LiLaPd₂ (Pmmn, No. 59) by r2SCAN => formation energy -0.65 eV/atom
TaFeSi (Pnma) by r2SCAN => density 10.77 g/cm³, energy above competing phases -64 meV/atom, cohesive energy 6.27 eV/atom, states at Fermi level 0.57 per eV per atom
ZrGeTe₄ (Cmc2₁, No. 36) by rev-vdW-DF2 => volume 29.6 Å³/atom; vs experiment: volume = 29.04 Å³/atom (150 K, diffraction)
K₂BeSe₂ (Ibam, No. 72) by r2SCAN+rVV10 => volume 26.2 Å³/atom